BiNb5O15 (space group P-1) by HSE06 -> computed band gap 2.91 eV
Ca2GeS4 (space group Pnma) by HSE06 -> computed band gap 3.70 eV
CuAlTe2 (space group I-42d) by DD-RSH-CAM with spin-orbit coupling -> computed band gap 2.37 eV; vs measured: band gap 2.06 eV
Ca4HfP2Se3 (space group R-3m) by evGW0 -> computed band gap 1.01 eV
GaNdO12Pb2SrTi3 (space group P1) by HSE06 (remark: 4f levels left out) -> computed band gap 3.11 eV
B2S4Sr (space group R-3) by r2SCAN -> computed band gap 3.32 eV
I2Zn (space group P1) by HSE06 -> computed band gap 3.21 eV; vs measured: I2Zn (I41/acd): band gap 4.75 eV
Bi2C3TaZr3 (space group P3m1) by r2SCAN -> computed band gap 0.00 eV
Cr3Mo2O12 (space group Pbcn) by r2SCAN -> computed band gap 1.71 eV
Lu2O4Sr (space group Cmcm) by HSE06 -> computed band gap 4.70 eV
Y2O3 (space group P42/nmc) by G0W0 with spin-orbit coupling -> computed band gap 5.12 eV; vs measured: Y2O3 (Ia-3): band gap 5.6 eV (approximate)
Cd2GaGe2InN6 (space group I-42d) by r2SCAN -> computed band gap 0.95 eV
N20Ti19 (space group Cmmm) by r2SCAN -> computed band gap 0.00 eV
Sr2AgTcO6 (space group P21/c) by DD-r²SCANH with spin-orbit coupling -> computed band gap 1.23 eV
Bi2O9Ti3 (space group Ima2) by HSE06 -> computed band gap 3.65 eV
Ag2HgS2Se2Si (space group C2) by r2SCAN -> computed band gap 0.64 eV